Calculated properties

bismuth oxyiodide (BiOI) (space group Pnma)
functional: PBEsol
volume per atom: 25 Å3/atom
lab value: BiOI (P4/nmm): volume 24.16 Å³/atom (diffraction)